Simulation summary

Crystal	Symmetry	Case	Functional	Remark	Highest zone-center phonon [cm⁻¹]	lab value
rutile germania	P4_2/mnm, no. 136	-0.5% equibiaxial strain in (001)	PBE+D3(BJ)-ATM	without LO-TO splitting	814	unstrained GeO2 (rutile-type, P42/mnm): highest zone-centre phonon = 873 cm⁻¹ (300 K, micro-Raman spectroscopy)
FePd	P63/mmc	-	MACE-MPA-0 (machine-learned potential)	without LO-TO splitting	226	-